Rb$_{3}$KCu$_{2}$Sb$_{2}$ [Pm], ε_[100] = -1.2%, uniaxial by PBEsol (remark: doubtful) → hole eff. mass (directional harmonic avg.) 1.888 m0
CClAs [I4mm] by rVV10 (remark: doubtful) → hole eff. mass (directional harmonic avg.) 1.215 m0
Ba2HgMoO6 [Fm-3m] by LDA (remark: doubtful) → hole eff. mass (directional harmonic avg.) 0.545 m0
AgHgSI [Pmma], (001) in-plane biaxial strain of +0.8% by PBEsol (remark: doubtful: it relaxed to a cell whose proportions differ from the given one's by over 8%) → hole eff. mass (directional harmonic avg.) 1.135 m0, elastic strain energy 0.327 meV per atom, average in-plane stress (σ$_{xx}$ + σ$_{yy}$)/2 (tensile > 0) 0.297 GPa
PTlF6 [R-3] by optB88-vdW → hole eff. mass (directional harmonic avg.) 4.103 m0
C$_{22}$H$_{24}$S$_{2}$ [P$\bar{1}$] by HSEsol (remark: doubtful) → hole eff. mass (directional harmonic avg.) 3.716 m0
C2H4O2SSe [Pc], at 4.5 GPa by r2SCAN+rVV10+SOC → hole eff. mass (directional harmonic avg.) 1.180 m0
C$_{4}$H$_{4}$S$_{2}$ [P2$_{1}$] by HSE06+D3 (remark: doubtful) → hole eff. mass (directional harmonic avg.) 3.639 m0
K2YAsO4 [P2/m] by SCAN+rVV10 → hole eff. mass (directional harmonic avg.) 0.893 m0
SrLiBi [P$\bar{6}$m2] by MS-PBEl → hole eff. mass (directional harmonic avg.) 0.343 m0
NaGaSe2 [Ibam], on the lattice of AgGaSe2 by mTASK (remark: doubtful) → hole eff. mass (directional harmonic avg.) 0.806 m0
Na$_{3}$ClI$_{2}$ [Imm2] by r2SCAN (remark: doubtful) → hole eff. mass (directional harmonic avg.) 1.969 m0
C$_{6}$H$_{22}$F$_{4}$N$_{2}$Sn [P$\bar{1}$] by PBEsol+D3(BJ) (remark: doubtful) → hole eff. mass (directional harmonic avg.) 6.369 m0
CdMnS2 [Cm], -1% biaxial strain in the (100) plane by LDA (remark: doubtful) → hole eff. mass (directional harmonic avg.) 0.890 m0
2H-WS2 [P63/mmc] by r2SCAN+rVV10 → hole eff. mass (directional harmonic avg.) 0.699 m0; vs experiment: WS2 (single layer, P63/mmc): hole mass 0.4 m_e (monolayer, film, 110 K, ARPES)
SiC$_{2}$N$_{4}$ [Pn$\bar{3}$m] by WC (remark: doubtful) → hole eff. mass (directional harmonic avg.) 0.843 m0
Zn$_{6}$SSe$_{2}$Te$_{3}$ [Amm2] by PBEsol → hole eff. mass (directional harmonic avg.) 0.202 m0, Hill shear modulus 26.64 GPa, Young's modulus E in the Hill approximation 69.34 GPa, highest Γ-point phonon frequency of the simulation cell 283.1 cm-1, energy difference ΔE with respect to the Pmm2 ordered configuration 0.549 meV per atom, ν (Hill average) 0.301
C$_{6}$H$_{8}$B$_{2}$O$_{4}$ [P$\bar{1}$], (010) in-plane biaxial strain of +1.2% by r2SCAN+D4 (remark: doubtful) → hole eff. mass (directional harmonic avg.) 1.732 m0
In2Al3As3Sb2 [Imm2], +1.5% biaxial strain in the (001) plane, other dimensions held by PBEsol (remark: doubtful: the gap is so narrow that the bands may be inverted) → hole eff. mass (directional harmonic avg.) 0.077 m0
CS$_{2}$ [Cmce] by rVV10 (remark: doubtful) → hole eff. mass (directional harmonic avg.) 1.047 m0
Cs2BaSn2Te4 [C2/m] by PBEsol → hole eff. mass (directional harmonic avg.) 0.572 m0
GeBi$_{2}$Sb$_{2}$S$_{7}$ [P$\bar{3}$m1] by rVV10 (remark: doubtful) → hole eff. mass (directional harmonic avg.) 0.405 m0
scheelite-type SrMoO$_{4}$ by r2SCAN+rVV10 (remark: doubtful) → hole eff. mass (directional harmonic avg.) 2.460 m0
B2 BaS, 1.5 GPa by PBEsol (remark: doubtful) → hole eff. mass (directional harmonic avg.) 0.416 m0
Hf$_{2}$Te$_{3}$OCl$_{4}$ [Cm] by rev-vdW-DF2 → hole eff. mass (directional harmonic avg.) 1.654 m0
Cu2InAlO4 [P2/m] by r2SCAN → hole eff. mass (directional harmonic avg.) 1.181 m0
CrP$_{2}$ [P6$_{3}$/mmc] by MS2 → hole eff. mass (directional harmonic avg.) 0.689 m0
In$_{4}$SnSe$_{4}$ [Pa$\bar{3}$] by r2SCAN+D3(BJ)-ATM → hole eff. mass (directional harmonic avg.) 0.371 m0
C$_{4}$H$_{8}$N$_{2}$S$_{2}$ [C2/c] by r2SCAN+D3(BJ) (remark: doubtful) → hole eff. mass (directional harmonic avg.) 4.847 m0
ordered In$_{0.5}$Al$_{0.5}$Sb [P3m1] by SCAN → hole eff. mass (directional harmonic avg.) 0.101 m0
BaTeCl$_{6}$ [C2] by AM05 → hole eff. mass (directional harmonic avg.) 0.576 m0
C$_{26}$H$_{26}$Br$_{2}$N$_{2}$O$_{3}$ [P$\bar{1}$] by HISS (remark: doubtful) → hole eff. mass (directional harmonic avg.) 2.080 m0